Computed values

We ran r2SCAN+rVV10 on Tl3Se2F (C2/c) and found that its average net Bader charge per Tl atom is 0.72 e, its average net Bader charge per Se atom is -0.68 e and its average net Bader charge per F atom is -0.80 e.
We ran DFT-r2SCAN on RbNa2AlF6 (P21/c) and found that its V_zz(Rb) is 4.19 ×10²¹ V/m², its η_Q(Rb) is 0.05, its abs(C_Q) for Rb is 13.5 MHz, its frequency of the uppermost Rb NQR line is 6.77 MHz, its V_zz(Na) is 0.75 ×10²¹ V/m² and its η_Q(Na) is 0.73.
When Co3NiAl4 (P4/mmm) is calculated with DFT-r2SCAN, the average net Bader charge per Co atom is -2.05 e, the average net Bader charge per Ni atom is -1.80 e and the average net Bader charge per Al atom is 1.99 e.
We ran DFT-r2SCAN on SrCa2Ag2Ge2 (R-3m) and found that its L* is 76, its redness (a*) is -3, its b* value is -2 and its CIE 1976 a,b chroma is 3.
When Ca3Ga2 (C2/c) is calculated with DFT-r2SCAN, the average net Bader charge per Ca atom is 1.27 e and the average net Bader charge per Ga atom is -1.90 e.
We ran r2SCAN+rVV10 on Ag4Mn3Te8 (R-3m) and found that its shortest Ag–Te distance is 2.68 Å, its shortest Mn–Te distance is 2.77 Å and its distance between nearest silver atoms is 2.83 Å.
We ran DFT-r2SCAN on neptunium diboride (NpB2) (P6/mmm) and found that its ρλ product along the least favorable axis is 12.2 ×10⁻¹⁶ Ω m² and its transport spin polarisation is -14 %.
When Tutton salt K2Ni(SO4)2·6H2O is calculated with r2SCAN+U, the number of electrons in occupied 3p states per S atom is 1.2, the occupied S 3p band center relative to the valence band maximum is -5.87 eV, the number of electrons in occupied 2p states per O atom is 5.0 and the occupied O 2p band center relative to the valence band maximum is -3.27 eV.
As measured, NiI2 (R-3m) has an optical gap of 1.58 eV (assuming an indirect gap, at 7 K, from a Tauc plot of photocurrent, on a thick exfoliated flake). As measured, NiI2 (P-3m1) has a band gap of 1.65 eV (film, 1 layer, 5 K, scanning tunnelling spectroscopy). We ran DFT-HSE06 on CdCl2-type NiI2 (R-3m) and found that its calculated E_g^dir is 2.54 eV and its calculated band-gap energy (incl. SOC) is 2.03 eV.
When Sc4CoNi3 (P4/mmm) is calculated with DFT-r2SCAN, the average net Bader charge per Sc atom is 1.47 e, the average net Bader charge per Co atom is -1.46 e and the average net Bader charge per Ni atom is -1.47 e.
We ran DFT-r2SCAN on Sr3La4O9 (Cc) and found that its electron effective mass along the b axis is 2.4 mₑ, its electron m* at 5° relative to [101] is 2.4 mₑ and its electron m* at 4° relative to [10−1] is 3.3 mₑ.
We ran DFT-r2SCAN on Ti2Ge (I4/mcm) and found that its real part of the dielectric function at 633 nm is 2.2 and its imaginary part of the dielectric function at 633 nm is 23.
When Ni3Ir8 (C2/m) is calculated with DFT-r2SCAN, the single-crystal elastic constant C46 is 5.6 GPa.
We ran r2SCAN+rVV10 on KH2ICl8 (P-1) and found that its in-plane conduction-band effective mass is 1.0 mₑ, its electron DOS mass m_de is 4.3 mₑ, its effective DOS N_c (T = 300 K) is 2.2e+20 cm⁻³, its gap to the next-higher conduction band is 0.23 eV, its hole mass is 1.7 mₑ and its in-plane hole mass is 2.1 mₑ.
We ran DFT-r2SCAN on ScAuIn2 (P4/mmm) and found that its number of electrons in occupied 5p states per In atom is 2.3 and its barycentre of the filled part of the In 5p band referenced to the Fermi energy is -3.34 eV.
When Rb2Cu2TiS4 (P42/mcm) is calculated with DFT-r2SCAN, the B/G is 1.67, the v_l is 4.18 km s⁻¹, the v_t is 2.41 km s⁻¹, the mean sound velocity v_m is 2.68 km s⁻¹, the Debye temperature (Θ_D) is 280 K and the glass limit of κ_lat is 0.62 W/mK.